Simulation summary

LiBSe2 (P3m1), +3% biaxial strain in the (0001) plane
functional: revPBE+D3(BJ)
remark: without LO-TO splitting
highest phonon wavenumber at q = 0 (without LO–TO splitting): 766 cm-1

lanthanum monoxide (Fm-3m)
functional: PBEsol
density ρ: 7.793 g/cc
mean NN distance: 2.546 Å
length of lattice vector a: 5.092 Å
avg. NN distance at the La site (6 neighbors): 2.546 Å
observed: a = 5.145 Å (polycrystal, 295 K, synchrotron powder XRD)

Ba2ZrTiO6 (P4/mmm), -1.2% biaxial strain in the (001) plane
functional: PBEsol
strain energy Es: 4.857 meV/atom
average in-plane stress (σxx + σyy)/2 (tensile > 0): -4.623 GPa

hafnium nitride bromide, ultrathin sheet, +2% biaxial strain in its plane
functional: PET-OMat-S+D3(BJ) (machine-learned potential)
lowest zone-centre optic mode frequency (negative when imaginary): 47.83 cm-1